[vdW-DF] Nb8Ni2SnSi (space group P422), +0.75% biaxial strain in the (110) plane: density of states within about 0.4 eV of the Fermi level = 0.898 states/eV per atom
[PET-OMat-S (machine-learned potential)] monoclinic Sc3In2Al3N8 (space group C2/m, #12) (remark: without LO-TO splitting): top optical phonon = 709 cm-1
[GGA-PBE] tetragonal ZrTiN2 (space group P4/mmm, #123), ε_[001] = +1.5%, uniaxial: density of states within about 0.2 eV of the Fermi level = 0.437 states/eV per atom, mean Fermi velocity = 7.018 10⁵ m/s, energy relative to the unstrained cell = 3.434 meV/atom, uniaxial stress, positive in tension = 6.711 GPa
[WC] rock-salt LaS (space group Fm-3m): elastic constant C44 = 22.68 GPa, Poisson's ratio (Hill average) = 0.296, longitudinal speed of sound in a polycrystal = 5.054 km/s, transverse speed of sound in a polycrystal = 2.720 km/s, elastic Debye temperature = 311.0 K; vs lab value: Debye temperature = 276 K (calorimetric, low-temperature specific heat)
[HSE06] rhombohedral Li4MnCo3O8 (space group R-3m, #166): calculated band gap = 0.0 eV
[r²SCAN] tetragonal Ni8CN (space group P4/mmm, #123) (remark: doubtful: it includes the strain energy of another functional's geometry): energy of formation = 0.2 eV/atom
[GGA-PBEsol] cubic MgZn3S4 (space group Pm-3m, #221), external pressure of 7.5 GPa (remark: doubtful): density of states within about 0.2 eV of the Fermi level = 0.087 states/eV per atom
[LAK] orthorhombic LiFeZr2O6 (space group Pmm2, #25), external pressure of 8 GPa: net moment = 0.5 μB/atom
[PET-OMat-S (machine-learned potential)] tetragonal Mg4As2S (space group P4/mmm, #123): lowest optical phonon at the zone centre (negative if imaginary) = 44.28 cm⁻¹
[r²SCAN] tetragonal FeCu3Co4Mn4Ni4 (space group I4mm, #107): density of states within about 0.4 eV of the Fermi level = 0.681 states/eV per atom, spin polarisation near the Fermi level = -41.22 %, largest spin moment on one atom = 3.360 μB
[GGA-PBEsol] tetragonal Ba2TiNbO6 (space group P4/mmm, #123): energy of formation = -3.1 eV/atom
[GGA-PBEsol] trigonal InAl2P3 (space group P3m1, #156), external pressure of 8 GPa: mean electron mass = 0.33 m_e
[GFN1-xTB (tight binding)] hexagonal WMoS2Se2 (space group P-6m2, #187), (0001)-plane biaxial strain: -4.5%, cell clamped out of plane: calculated band gap = 0.9 eV; vs lab value: WMoS2Se2 (alloy, P63/mmc): optical gap = 1.74 eV (nanostructure, UV-Vis absorbance)
[LDA] tetragonal Al2AsSb (space group P4/mmm, #123), external pressure of 4 GPa: lowest optical phonon at the zone centre (negative if imaginary) = -50.25 cm⁻¹
[optB88-vdW] TaSnS4 (space group P-3m1) (remark: doubtful): density of states within about 0.4 eV of the Fermi level = 0.410 states/eV per atom
[GGA-PBEsol] AuCu3-type ThSn3 (space group Pm-3m, #221), (001) in-plane biaxial strain of -3%: calculated band gap = 0.0 eV; vs lab value: unstrained ThSn3 (L1_2, Pm-3m): band gap = 0 eV (a metal, no gap)
[LDA] monoclinic InGaAlAs3 (space group Cm, #8), Cm-ordered, unlike-pair fraction 71%: calculated band gap = 0.6 eV
[revTPSS] L10 PtPd (space group P4/mmm, #123), (001) in-plane biaxial strain of -1.5%: density of states within about 0.2 eV of the Fermi level = 1.758 states/eV per atom, energy relative to the unstrained cell = 5.178 meV/atom, mean in-plane stress, positive in tension = -3.792 GPa
[PET-OMat-S (machine-learned potential)] rhombohedral BiRuO3 (space group R3c, #161) (remark: without LO-TO splitting): top optical phonon = 526 cm-1
[PBE+U] rhombohedral NaMn2O3 (space group R-3m, #166): lattice constant a = 6.157 Å, lattice constant c = 16.66 Å
[AM05] tetragonal Fe2Pt3Ni3 (space group P-4m2, #115), (001) in-plane biaxial strain of -3%: net moment = 1.2 μB/atom
[r²SCAN] monoclinic Mg2GeSiO6 (space group Cc, #9), ε_[010] = +2.4%, uniaxial: hole mass (harmonic mean over directions) = 3.944 m_e, energy relative to the unstrained cell = 2.065 meV/atom, uniaxial stress, positive in tension = 2.624 GPa
[GGA-PBEsol] monoclinic Sc5In2N7 (space group C2/m, #12), (010) in-plane biaxial strain of +0.8%: longest distance from Sc to its first shell of neighbours = 2.288 Å, strain normal to the (010) plane = -0.398 %
[PET-MAD-S 1.6 (machine-learned potential)] tetragonal Ga2AlPAs2 (space group I-4m2, #119) (remark: without LO-TO splitting): top optical phonon = 387 cm-1
[r²SCAN] Ge2VSbTe5 (space group P3m1): net moment = 0.2 μB/atom
[LDA] famatinite-type Cu3AsSe4: lattice constant a = 5.483 Å, lattice constant c = 10.86 Å, density = 5.912 g/cm³, mean distance to the nearest neighbour = 2.351 Å, shortest distance from As to its first shell of neighbours = 2.454 Å, longest distance from As to its first shell of neighbours = 2.454 Å; vs lab value: a = 5.57, c = 10.957 Å (tetragonal, sphalerite-like), density = 5.61 g/cm³
[CHGNet 0.3.0+D3(BJ) (machine-learned potential)] HfZrS2TeSe (space group Pm): volume = 24 Å³/atom
[GGA-PBEsol] orthorhombic Fe3Co (space group Cmmm, #65), ε_[100] = +1.6%, uniaxial: lattice constant a = 2.829 Å, lattice constant b = 3.943 Å, lattice constant c = 7.885 Å, density = 8.552 g/cm³, mean distance to the nearest neighbour = 2.418 Å, shortest distance from Fe to its first shell of neighbours = 2.415 Å
[GGA-PBE] Ge2SiN4 (space group R3m), -1.5% biaxial strain in the (0001) plane: mean electron mass = 0.38 m_e
[GGA-PBE] monoclinic InGaAl2N4 (space group Cm, #8): mean electron mass = 0.18 m_e
[BLYP] BaCaTi2O6 (space group Fm-3m): calculated band gap = 1.9 eV
[HSE06@PBE] m-lanthanum orthoniobate: calculated smallest direct gap = 5.785 eV; vs lab value: optical gap = 4.35 eV (from a fit that allows for excitons, at an unstated temperature, by diffuse reflectance, on a powder)